DFT results

ThAgPO in P4/nmm by the RPA on the volume (on r2SCAN's orbitals) → volume by the RPA 17.25 Å³ per atom
Li4SrP2 in R-3m by the RPA on the volume (on r2SCAN's orbitals) → volume by the RPA 17.49 Å³ per atom
Rh2O3(II)-type Al2O3 by the RPA on the volume (on r2SCAN's orbitals) → volume by the RPA 8.42 Å³ per atom; vs observed: Al2O3 (R-3c): volume 8.53 Å³/atom (diffraction)
Th2Cu2Pb in Cmmm by the RPA on the volume (on r2SCAN's orbitals) → volume by the RPA 23.24 Å³ per atom
SrYScTe4 in P2/m by the RPA on the volume (on r2SCAN's orbitals) → volume by the RPA 33.91 Å³ per atom
NaLaO2 in I41/amd by the RPA on the volume (on PBEsol's orbitals) → volume by the RPA 16.44 Å³ per atom
ZrTa2B6 in P6/mmm by the RPA on the volume (on r2SCAN's orbitals) → volume by the RPA 9.42 Å³ per atom
W2TeS3 in P3m1 by the RPA on the volume (on r2SCAN's orbitals) → volume by the RPA 19.50 Å³ per atom
RaMn2Sb2 in I4/mmm by the RPA on the volume (on r2SCAN's orbitals) → volume by the RPA 28.92 Å³ per atom
LiPtH3 in Pm-3m by the RPA on the volume (on r2SCAN's orbitals) → volume by the RPA 8.68 Å³ per atom
MgAgBi in F-43m by the RPA on the volume (on r2SCAN's orbitals) → volume by the RPA 24.28 Å³ per atom
C15 HfW2 by the RPA on the volume (on r2SCAN's orbitals) → volume by the RPA 17.98 Å³ per atom; vs observed: volume 18.28 Å³/atom (diffraction)